DFT results

crystal; space group; theory; remark; V/N [Å³ per atom]; experiment
SrCa2Zn8Ga; R-3m; PET-OMat-S (machine-learned potential); -; 19.8; -
CrAlF6; R-3, #148; HSE06; -; 11.8; -
D03 Fe3Si; -; r²SCAN; doubtful; 11.1; volume 11.24 Å³/atom (diffraction)
VW8Mo4; R-3m, #166; r²SCAN; -; 15.6; -
Y2CuS2Te2O14; P-1, #2; PBEsol; -; 13.0; volume 13.27 Å³/atom (298 K, diffraction)
Y2LuScO6; P21/c; r2SCAN+D3(BJ)-ATM; -; 12.8; -
W2P3; C2/m; r2SCAN+D3(BJ)-ATM+SOC; -; 15.4; -
Zn2Sn2PSb3; C2, #5; PET-OMAD-S (machine-learned potential); -; 28.5; -
SrOsO3; C2/m; PBEsol; -; 15.1; -
ZrV2Ru3; P4/mmm, #123; SevenNet-0 (machine-learned potential); -; 15.0; -
CuSn2; Fm-3m; PET-OMAD-S (machine-learned potential); -; 21.7; -
Nb2TiVS5O3; Cm, #8; SevenNet-l3i5 (machine-learned potential); -; 17.8; -